First-principles data

[GGA-PBEsol] Y2MnFeO6 (P-6m2) (remark: not the ground state): net spin moment = 0.82 Bohr magnetons per atom
[PET-OMat-S (machine-learned potential)] CrMoN2 (P-3m1) (remark: without LO-TO splitting): highest-frequency Γ mode without LO–TO splitting = 599 cm^-1
[GGA-PBE] Nb6PtPd (P4/mmm): average volume per atom = 17.3 Å³/atom
[PBE+D3(BJ)] MoReS2Te2 (Pm), at 2 GPa: a-axis lattice constant = 5.746 angstrom, lattice parameter b = 3.222 angstrom, c-axis lattice parameter = 13.00 angstrom, D_calc = 8.319 g cm⁻³, mean nearest-neighbor separation = 2.485 angstrom, shortest Re–X distance (X in the first shell) = 2.340 angstrom
[r²SCAN] geikielite (MgTiO3): D_calc = 3.903 g cm⁻³, mean nearest-neighbor separation = 1.906 angstrom, a-axis lattice constant = 5.054 angstrom, c-axis lattice parameter = 13.87 angstrom, shortest interatomic distance involving Ti = 1.871 angstrom [expt.: density = 3.91 g/cm³ (single crystal, synthetic crystals, specific gravity), a = 5.052, c = 13.893 Å (ilmenite, 298 K)]
[PET-OMat-S (machine-learned potential)] TiNb3O8 (P2/m) (remark: without LO-TO splitting): highest-frequency Γ mode without LO–TO splitting = 657 cm^-1
[LDA (VWN)] Cs2AuInI6 (P4/mmm): electronic DOS in a window of about ±0.2 eV centered on the Fermi energy = 0.122 states/eV per atom
[MACE-MPA-0 (machine-learned potential)] Li2AuBi (F-43m), at 7.5 GPa: average volume per atom = 17.5 Å³/atom [expt.: Li2AuBi (F-43m) at ambient pressure: volume = 18.38 Å³/atom (diffraction)]
[AM05] hexagonal NiS: calculated band gap = 0.00 eV [expt.: band gap = 0.15 eV (hexagonal NiAs-type, low-temperature phase, single crystal, optical reflectivity)]
[SevenNet-0 (machine-learned potential)] Li2VFeS4 (C2/m): formation energy = -0.89 eV/atom
[HSE06@PBE] ZrSnGe4Si2O16 (Cm), uniaxial strain ε = -2.4% along [001]: calculated E_g^dir = 4.137 eV
[AM05] Na3Ag2Cl5 (C2/m), -0.75% uniaxial strain along [001]: calculated E_g^dir = 2.849 eV